{"formula": "C6H2Cl2O4", "sg": "P21/c", "case": "-1% biaxial strain in the (001) plane", "xc": "HSE06+D3", "V/N [Å³ per atom]": 12.6, "measured": "unstrained C6H2Cl2O4 (P21/c): volume 12.31 Å³/atom (100 K, diffraction)"}
{"formula": "hexagonal Co7Pd2", "sg": "P-62m", "xc": "PET-OMat-S (machine-learned potential)", "V/N [Å³ per atom]": 12.1}
{"formula": "monoclinic AgSeO2F", "sg": "P2_1/m", "xc": "GGA-PBEsol", "V/N [Å³ per atom]": 15.2}
{"formula": "D022 TaPd3", "sg": "I4/mmm", "case": "-0.5% biaxial strain in the (110) plane", "xc": "GGA-PBEsol", "V/N [Å³ per atom]": 14.9, "measured": "unstrained TaPd3 (I4/mmm): volume 15.01 Å³/atom (diffraction)"}
{"formula": "Hf3TiS5Se3", "sg": "P3m1", "xc": "r²SCAN+D3(BJ)", "V/N [Å³ per atom]": 22.5}
{"formula": "B19 TiAu", "sg": "Pmma", "xc": "PET-OMat-S (machine-learned potential)", "V/N [Å³ per atom]": 17.1, "measured": "TiAu (Pm-3m): volume 17.23 Å³/atom (diffraction)"}
{"formula": "TaNi7", "sg": "Fm-3m", "xc": "EAM (force field)", "V/N [Å³ per atom]": 11.4}
{"formula": "triclinic C12H4I4O2S4", "sg": "P-1", "xc": "r²SCAN+D3(BJ)-ATM", "V/N [Å³ per atom]": 17.1, "measured": "volume 17.76 Å³/atom (300 K, diffraction)"}
{"formula": "tetragonal ZrMnPt2", "sg": "I-4m2", "case": "magnetic configuration: parallel", "xc": "GGA-PBEsol", "V/N [Å³ per atom]": 15.8}
{"formula": "HgHfN2", "sg": "P3m1", "xc": "DFT-LDA", "V/N [Å³ per atom]": 13.4}
{"formula": "rhombohedral Li3NbS3Se", "sg": "R3m", "xc": "GGA-PBEsol", "V/N [Å³ per atom]": 27.7}
{"formula": "monoclinic NaP3", "sg": "C2/m", "xc": "GGA-PBEsol", "V/N [Å³ per atom]": 29.4}
{"formula": "LaY2Co4Ga2", "sg": "C2/m", "case": "+1.5% uniaxial strain along [001]", "xc": "GGA-PBEsol", "V/N [Å³ per atom]": 17.5}
{"formula": "orthorhombic NbWCu2Rh2", "sg": "Imm2", "xc": "HSEsol", "V/N [Å³ per atom]": 13.7}
{"formula": "Mn6Fe3Co2Ni", "sg": "Cm", "case": "+0.5% biaxial strain in the (001) plane", "xc": "HSE06 hybrid DFT", "V/N [Å³ per atom]": 10.0}
{"formula": "tetragonal HfTiCu", "sg": "P4/nmm", "xc": "PET-OMat-S (machine-learned potential)", "V/N [Å³ per atom]": 17.0}
{"formula": "hexagonal Nb3Se2Te4", "sg": "P-6m2", "xc": "rev-vdW-DF2", "V/N [Å³ per atom]": 25.8}
{"formula": "cubic AuAg", "sg": "Pm-3m", "xc": "EAM (force field)", "V/N [Å³ per atom]": 17.2}
{"formula": "trigonal Mo2CrRuN4", "sg": "P3m1", "case": "ordered P3m1 structure with 9% unlike-atom pairs", "xc": "GGA-PBEsol", "V/N [Å³ per atom]": 9.4}
{"formula": "rhombohedral CuBi2PtO6", "sg": "R3", "xc": "MACE-MPA-0 (machine-learned potential)", "V/N [Å³ per atom]": 13.1}
{"formula": "rhombohedral LaFCl2", "sg": "R3m", "case": "+1% axial strain in the [1-100] direction", "xc": "rev-vdW-DF2", "V/N [Å³ per atom]": 24.0}
{"formula": "orthorhombic Mo2W2PdPt7", "sg": "Pmm2", "case": "+1.5% biaxial strain parallel to (001)", "xc": "PET-OMat-S (machine-learned potential)", "V/N [Å³ per atom]": 15.7}
{"formula": "monoclinic Hg2Be3Se3Te2", "sg": "Cm", "case": "-2% axial strain in the [010] direction", "xc": "HSE06 hybrid DFT", "V/N [Å³ per atom]": 23.2}
{"formula": "monoclinic CrV3P4", "sg": "Pm", "case": "-1% biaxial strain parallel to (001)", "xc": "r2SCAN meta-GGA", "V/N [Å³ per atom]": 12.8}
{"formula": "tetragonal Zn3Mg2S4Se", "sg": "I-4m2", "xc": "r2SCAN meta-GGA", "V/N [Å³ per atom]": 21.3}
{"formula": "orthorhombic Mg3GaSn4", "sg": "Pmmm", "case": "-0.5% biaxial strain parallel to (001)", "xc": "r2SCAN meta-GGA", "V/N [Å³ per atom]": 23.1}
{"formula": "NiAu8", "sg": "I4/mmm", "case": "+2% uniaxial strain along [100]", "xc": "PET-OMat-S (machine-learned potential)", "V/N [Å³ per atom]": 17.2}
{"formula": "rhombohedral Ru4CuAl3", "sg": "R-3m", "xc": "GGA-PBEsol", "V/N [Å³ per atom]": 13.0}
{"formula": "rhombohedral V3CoGaTe8", "sg": "R3m", "xc": "SevenNet-0 (machine-learned potential)", "V/N [Å³ per atom]": 25.4}
{"formula": "rhombohedral CaTl2Se2O8", "sg": "R-3m", "xc": "GGA-PBEsol", "V/N [Å³ per atom]": 15.6}
{"formula": "Sc3As2Se", "sg": "C2/m", "case": "Immm order", "xc": "GGA-PBEsol", "V/N [Å³ per atom]": 19.8}
{"formula": "hexagonal Hf3TiP4", "sg": "P-6m2", "xc": "MACE-MPA-0 (machine-learned potential)", "V/N [Å³ per atom]": 17.3}